According to r²SCAN, ErNi3Al9 in R32, #155 has a volume per atom of 16 Å3/atom. In the lab, ErNi3Al9 (R32) shows a volume of 16.05 Å³/atom (diffraction).
At the r²SCAN+rVV10 level, C28H26N4O6 in P-1, #2 shows a mean Bader atomic volume of carbon of 11.1 Å3, a mean Bader atomic volume of hydrogen of 5.1 Å3, a mean Bader atomic volume of oxygen of 16.8 Å3 and a mean Bader atomic volume of nitrogen of 13.1 Å3.
At the r²SCAN level, Sc2Pt2Al in C2/c shows a distance between the nearest platinum and aluminum atoms of 2.51 Å and a distance between the nearest scandium and platinum atoms of 2.75 Å.
According to r²SCAN, Cu8Au4In in Pmm2 has a ħω_p (intraband, unscreened) of 6.53 eV, a minimum unscreened plasma energy over polarizations of 5.59 eV, a −ε1/ε2 at 633 nm of 0.86, an absorptance averaged over the solar spectrum in the opaque limit of 25 %, a luminous transmittance T_lum for a 10 nm thin film of 31 % and a hyperbolic window width of 0.00 eV.